Calculated properties

With DFT (LDA), we obtain for HgBeS2 (P3m1) a theoretical bandgap energy of 0.66 eV. Calculations on monoclinic TaInAs2Cl2 (No. 6) ((001) biaxial strain, ε_∥ = +1.6%, ε_⊥ = 0) with optB88-vdW yield a strain energy per atom of 2.310 meV atom⁻¹ and an average in-plane stress (tensile positive) of 0.781 GPa. With HSE06@PBE, we obtain for rhombohedral HgCs2S2O6 (No. 166) a theoretical bandgap energy of 3.21 eV. Calculations on SnGeO3 (C2/m) (+1.5% biaxial strain in the (001) plane) with r2SCAN+rVV10 yield a hole effective mass m_h* harmonically averaged over directions of 0.468 m_e, a strain energy per atom of 3.088 meV atom⁻¹ and an average in-plane stress (tensile positive) of 2.744 GPa. With PET-OMat-S (machine-learned potential), we obtain for Zr3VC4 (Pm-3m) (on the lattice of Zr3TaC4) an incompressibility of 198 GPa. With DFT (r2SCAN), we obtain for trigonal WCoYO6 (No. 163) a net magnetization of 0.00 μ_B/atom. Calculations on rhombohedral WHf2SiO8 (No. 160) with PET-OMat-S (machine-learned potential) yield an atomic volume of 26.4 Å³/atom. Calculations on rutile-type zirconia ((001)-plane biaxial strain: +3.6%) with PET-MAD-S 1.6 (machine-learned potential) yield a lowest zone-centre optic mode frequency (negative when imaginary) of 124.7 cm⁻¹. With MACE-MPA-0 (machine-learned potential), we obtain for orthorhombic Mn2GeB (No. 31) an atomic volume of 11.2 Å³/atom. With DFT (LDA), we obtain for a freestanding sheet of TiSSe (in the unit cell of SnSSe) (remark: doubtful) an electron affinity χ of 5.75 eV. With DFT (r2SCAN), we obtain for body-centered cubic tungsten a density of states within about 0.2 eV of the Fermi energy of 0.390 states/eV per atom and an average Fermi velocity of 8.678 10⁵ m/s. With DFT-PBEsol, we obtain for rhombohedral ordered Sc0.5Al0.5N (No. 160) (in the unit cell of GaAlN2) a lowest zone-centre optic mode frequency (negative when imaginary) of 139.3 cm⁻¹. With DFT-PBEsol, we obtain for double perovskite MoFeCa2O6 (remark: doubtful) a theoretical minimum vertical band gap of 0.227 eV. With Tersoff (force field), we obtain for monoclinic GeSi2 (No. 12) ((001)-plane biaxial strain: -1.5%) a strain energy per atom of 5.129 meV atom⁻¹ and an average in-plane stress (tensile positive) of -2.664 GPa. With SCAN, we obtain for cubic TlAuLi2 (No. 216) a density of states within about 0.2 eV of the Fermi energy of 0.286 states/eV per atom and an average Fermi velocity of 10.87 10⁵ m/s. With SevenNet-l3i5 (machine-learned potential), we obtain for FeVO3 (R3c) (+1.5% biaxial strain in the (0001) plane) an atomic volume of 10.6 Å³/atom. Calculations on orthorhombic ordered Si0.5Ge0.5 (No. 38) with GFN1-xTB (tight binding) yield a lowest zone-centre optic mode frequency (negative when imaginary) of 58.92 cm⁻¹. Calculations on monoclinic ordered Ge0.25Si0.75O2 (No. 5) with DFT-PBEsol yield an atomic volume of 14.8 Å³/atom. With DFT (r2SCAN), we obtain for glaserite-type V2YRb3O8 a largest on-site spin moment of 0.000 μ_B. With DFT-PBEsol, we obtain for orthorhombic SnVS4 (No. 65) (external pressure of 3 GPa) an atomic volume of 19.5 Å³/atom. With DFT (r2SCAN), we obtain for Mg3ZnSe4 (Cmmm) an effective mass of electrons of 0.24 m_e. With DFT (LDA), we obtain for rhombohedral AlBiO3 (No. 160) an atomic volume of 10.6 Å³/atom. Experiment gives ZnSe (F-43m) a volume of 22.55 Å³/atom (diffraction). Calculations on zinc-blende ZnSe (F-43m) with DFT-PBEsol yield an atomic volume of 22.3 Å³/atom. With DFT-PBE, we obtain for triclinic Bi3AsO7 (No. 2) a hole effective mass m_h* harmonically averaged over directions of 1.912 m_e. With PBE+D3(BJ), we obtain for monoclinic IrNiCl6 (No. 5) (-1.5% axial strain in the [100] direction) a net magnetization of 0.13 μ_B/atom. With DFT-PBE, we obtain for LiAgNi2O4 (P2/m) a density of states within about 0.2 eV of the Fermi energy of 0.373 states/eV per atom, a spin polarization near the Fermi level of 23.25 % and a largest on-site spin moment of 1.229 μ_B. Calculations on orthorhombic ordered Ta0.25Nb0.75P (No. 25) ((010) biaxial strain, ε_∥ = +2.4%, ε_⊥ = 0) with DFT-PBEsol yield a strain energy per atom of 23.53 meV atom⁻¹ and an average in-plane stress (tensile positive) of 9.864 GPa. With DFT-PBEsol, we obtain for orthorhombic Al8AgNiIr2 (No. 21) a density of states within about 0.4 eV of the Fermi energy of 0.431 states/eV per atom. With DFT-PBEsol, we obtain for rutile GeO2 (P42/mnm) (+4.5% shear strain between [100] and [001]) a strain energy per atom of 8.502 meV atom⁻¹ and a τ of 6.376 GPa. With r2SCAN+rVV10, we obtain for monoclinic PtNbS4 (No. 12) (external pressure of 1 GPa) a density of states within about 0.2 eV of the Fermi energy of 0.594 states/eV per atom. With WC, we obtain for hexagonal MnHfGe (No. 189) (+1.5% axial strain in the [0001] direction) (remark: doubtful: the result may owe much to the strain of another method's geometry) a density of states within about 0.2 eV of the Fermi energy of 0.913 states/eV per atom, a spin polarization near the Fermi level of -42.77 % and a largest on-site spin moment of 1.838 μ_B. With DFT-PBEsol, we obtain for MgCrO4 (Cmcm) (+2% uniaxial strain along [001], other dimensions held) a mean nearest-neighbor separation of 1.713 Å, a shortest bond length from Mg to its first coordination sphere of 2.063 Å and a longest Mg–X distance (X = first-shell neighbor) of 2.122 Å.